Calculated properties

compound; symmetry; system; method; result; experimental value
BaAg2HfTeS2Se; P1; -; hybrid DFT (HSE06); calculated band gap 2.37 eV; -
TiAlPt10P2; I4/mmm; -; N12-SX; calculated band gap 0.00 eV; -
SrBi2TiO6; R3; at 3 GPa; hybrid DFT (HSE06); "calculated smallest direct gap 4.096 eV; hole mass (harmonic mean over directions) 2.450 m_e"; -
SrFe2Ga5; Immm; -; DFT (PBEsol); "density 6.593 g/cm³; mean distance to the nearest neighbour 2.473 Å; lattice constant a 3.962 Å; lattice constant b 6.923 Å; lattice constant c 10.06 Å; mean distance from the Fe site to its 7 nearest neighbours 2.426 Å"; -
Ta2Ru3IrCo2; Pmm2; -; SevenNet-0 (machine-learned potential); volume 14.1 Å³/atom; -
RbKP6; P4/mcc; -; PET-MAD-S 1.6 (machine-learned potential); bulk modulus 9 GPa; -
Ti2Ag; I4/mmm; -; MACE-MPA-0 (machine-learned potential); volume 17.2 Å³/atom; -
A-type yttrium sesquioxide; -; -1.2% uniaxial strain along [1-100]; hybrid DFT (HSE06); volume 13.4 Å³/atom; unstrained Y2O3 (Ia-3): volume = 14.81 Å³/atom (diffraction)
VPt2S6; R-3; spins alternating (10-10) planes; r²SCAN+rVV10; largest spin moment on one atom 1.184 μB; -
PtCu2Al3; P4/mmm; -; HSEsol; calculated band gap 0.00 eV; -
Co3RuNi4Si4; Cc; -; DFT (PBEsol); energy of formation -0.55 eV/atom; -
Sc4Ir3; R-3m; +0.5% uniaxial strain along [11-20]; vdW-DF2; density of states within about 0.2 eV of the Fermi level 0.558 states/eV per atom; -
C7H3ClN2O2; P-1; at 3 GPa; GW (G₀W₀@HSE06); calculated smallest direct gap 5.506 eV; -
Hg4MgSe4Te; Imm2; -; PET-OMat-S+D3(BJ) (machine-learned potential); lowest optical phonon at the zone centre (negative if imaginary) 16.01 cm⁻¹; -
VTi2; Fd-3m; -; LDA (VWN); net moment 0.00 μB/atom; -
La4IrRh3Au2; Cm; +2.25% uniaxial strain along [100]; hybrid DFT (HSE06); volume 23.4 Å³/atom; -
GaAl3P2As2; Amm2; -0.8% biaxial strain in the (010) plane; hybrid DFT (HSE06); calculated band gap 1.85 eV; -
silver gallium disulfide; P3m1; -; DFT (LDA); calculated band gap 0.59 eV; AgGaS2 (I-42d): band gap = 2.7 eV
PtPdCdIn; Pmmm; -; optPBE-vdW; energy of formation -0.39 eV/atom; -
Sn3Zn3Se5Te; P3m1; -; DFT (PBEsol); "reflectance at 589 nm 28.32 %; refractive index at 589 nm 2.988; extinction coefficient at 589 nm 0.877; refractive index at 193 nm 1.326; extinction coefficient at 193 nm 1.981"; -
cubic strontium hafnium oxide; -; started as Pm-3m; HSE06@PBE; calculated smallest direct gap 5.865 eV; SrHfO3 (Pnma): band gap = 6.1 eV (film, spectroscopic ellipsometry)
Ta2V2Si4As3P; I4mm; -; DFT (PBEsol); volume 14.7 Å³/atom; -
TaBAsO; P4/nmm; -; DFT (r2SCAN); "density 8.819 g/cm³; mean distance to the nearest neighbour 2.315 Å; lattice constant a 3.285 Å; lattice constant c 9.863 Å; mean distance from the Ta site to its 4 nearest neighbours 2.116 Å"; -
Ba5Mg; C2/m; -; SOGGA; density of states within about 0.2 eV of the Fermi level 1.500 states/eV per atom; -